{"compound": "ZrCo3B2", "space_group": "P6/mmm", "method": "DFT (r2SCAN)", "V/N [A^3/atom]": 10.1, "observed": "volume 10.39 Å³/atom (diffraction)"}
{"compound": "BaSrTaN₃", "space_group": "C2/c", "method": "DFT (r2SCAN)", "effective mass of electrons at an angle of 14° to [101] [m0]": 0.51, "effective electron mass in the b direction [m0]": 0.73, "effective mass of electrons at an angle of 11° to [101̄] [m0]": 0.75}
{"compound": "Sc₅SiS₅", "space_group": "C2/m", "method": "DFT (r2SCAN)", "lightness (L*)": 61, "colour parameter a*": 1, "CIELAB yellow-blue coordinate b*": 0.00, "CIELAB chroma": 1}
{"compound": "Ca₂PdAuN", "space_group": "P4/mmm", "method": "DFT (r2SCAN)", "worst-axis ρ0λ [×10⁻¹⁶ Ω m²]": 48.9}
{"compound": "Mg3SnCl8", "space_group": "R-3m", "method": "r2SCAN+rVV10", "conduction-band density-of-states effective mass [m0]": 1.6, "conduction band effective density of states Nc at 300 K [cm^-3]": 5.1e+19, "gap to the next-higher conduction band [eV]": 0.65, "mh [m0]": 1.6, "valence-band density-of-states effective mass [m0]": 7.1, "Nv at 300 K [cm^-3]": 4.7e+20}
{"compound": "NbCo4Ru", "space_group": "F-43m", "method": "DFT (r2SCAN)", "V/N [A^3/atom]": 12.3}
{"compound": "Sc3Ni6P5", "space_group": "Pmmn", "method": "DFT (r2SCAN)", "plasma frequency ωp [eV]": 2.58, "rms electron group velocity at EF [×10⁵ m/s]": 2.49, "product of resistivity and mean free path [×10⁻¹⁶ Ω m²]": 19.8, "ħω_p,min [eV]": 2.04, "largest principal value of ωp [eV]": 2.93, "ρ × λ (best axis) [×10⁻¹⁶ Ω m²]": 15.3}
{"compound": "CdSnF₆", "space_group": "R3̄", "method": "DFT (r2SCAN)", "hole effective mass in the ab plane [m0]": 5.0, "hole effective mass along the c axis [m0]": 3.5}
{"compound": "Y₃IrCu₃", "space_group": "C2/m", "method": "DFT (r2SCAN)", "formation energy per atom [eV atom⁻¹]": -0.39}
{"compound": "Pd₃Pt₃In₂", "space_group": "Pmmm", "method": "DFT (r2SCAN)", "electric field gradient Vzz at In [×10²¹ V/m²]": -1.08, "indium electric field gradient (EFG) asymmetry parameter": 0.95, "magnitude of e²qQ/h at the In site [MHz]": 20.1, "max. NQR freq. (In) [MHz]": 3.09}
{"compound": "Ca₃Pt₉GeB₂", "space_group": "P3̄m1", "method": "DFT (r2SCAN)", "V/N [A^3/atom]": 17.1}
{"compound": "Hf₃Rh₅", "space_group": "Pbam", "method": "DFT (r2SCAN)", "Fermi-level DOS including spin-orbit effects [per eV per atom]": 0.40, "cohesive energy Ec including the spin-orbit interaction [eV atom⁻¹]": 6.49}